PBE run on cubic europium gallium oxide Eu3GaO (Pm-3m, no. 221) finished: volume = 24.3 Å³ per atom
EAM (force field) run on orthorhombic W3Pt2Al4 intermetallic (C222, no. 21) (remark: doubtful: it relaxed to a cell whose proportions differ from the given one's by over 8%) finished: volume = 17.2 Å³ per atom
r2SCAN run on hexagonal titanium indium tin silicide Ti12In2SnSi (P-6m2, no. 187) finished: volume = 17.3 Å³ per atom
PBEsol run on rhombohedral copper gallium chromium selenide CuGaCr2Se6 (R3, no. 146) finished: volume = 19.2 Å³ per atom
r2SCAN run on antiperovskite PbCa3O (Pm-3m, no. 221) finished: volume = 22.8 Å³ per atom; vs observed: volume = 22.77 Å³/atom (diffraction)
PBE+D3(BJ) run on monoclinic NbAlAs2Cl2 (P2/m, no. 10), at 8 gigapascals finished: volume = 17.6 Å³ per atom
r2SCAN run on hexagonal NbPb2 intermetallic (P6_222, no. 180) finished: volume = 23.2 Å³ per atom
r2SCAN run on monoclinic Na6ZnSn2 intermetallic (C2/m, no. 12), (010) biaxial strain, ε = -2.4% finished: volume = 26.7 Å³ per atom; vs observed: unstrained Na6ZnSn2 (C2/m): volume = 28.26 Å³/atom (293 K, diffraction)
rev-vdW-DF2 run on Ge2BiSbSe5 (R3m) finished: volume = 26.3 Å³ per atom
r2SCAN run on orthorhombic lead zirconium tin oxide Pb2ZrSnO6 (Amm2, no. 38) finished: volume = 14.3 Å³ per atom
PBEsol run on CuAu-ordered GaInP2 (P-4m2, no. 115), +1.5% [110] uniaxial strain finished: volume = 22.7 Å³ per atom
PBEsol run on tetragonal barium hafnium oxide Ba2HfO4 (I4/mmm, no. 139) finished: volume = 16.5 Å³ per atom
MACE-MPA-0 (machine-learned potential) run on rhombohedral AgIn intermetallic (R-3m, no. 166) finished: volume = 21.6 Å³ per atom
PET-MAD-S 1.6 (machine-learned potential) run on tetragonal lanthanum scandium aluminum oxide La2ScAlO6 (I4/m, no. 87), (100) biaxial strain, ε = +1% finished: volume = 12.1 Å³ per atom
PBE run on rhombohedral HgCdAsBr (R3m, no. 160), -1.2% [0001] uniaxial strain finished: volume = 32.9 Å³ per atom
MACE-MPA-0 (machine-learned potential) run on rhombohedral cobalt nickel silicide CoNi3Si4 (R3, no. 146), (0001) biaxial strain, ε = -0.5% finished: volume = 11.0 Å³ per atom